DFT results

compound  symmetry  case  observed  functional  remark  theoretical smallest direct gap [eV]
Al2 Ga1 N3(11-20) slab  #164  5.8 Å film  Al2 Ga1 N3 (alloy, P63mc): band gap 4.87 eV (film, optical transmittance and reflectance)  DFT (r2SCAN)  -  0.564
HfSSe  P21/m  sheet, 2 layers  -  r2SCAN+rVV10  -  1.029
ε-FeSi  P213  -  smallest direct gap 0.07 eV (cubic FeSi (B20), single crystal, 7 K, spectroscopic ellipsometry)  hybrid DFT (HSE06)  doubtful: the step to a band edge, which was taken from another method's bands, may not hold here  1.450
Se5 Ta2  #59  sheet, 2 layers  -  HSE06@PBE  -  1.601
1T-HfS2  P-3m1  -  -  PBE+D3(BJ)  -  1.798
2H-ZnSe(11-20) slab  -  6.0 Å film  bulk ZnSe (wurtzite, P63mc): band gap 2.8 eV (0 K, direct)  HSE06@PBE  -  3.317
CdSe  -  (110) film, about 9 Å thick, with S for the outermost Se  -  HSE06@PBE  -  2.071
PbSeO3  P21/m  sheet, 1 layer  bulk PbSeO3 (P21/m): band gap 3.17 eV  DFT (r2SCAN)  -  4.330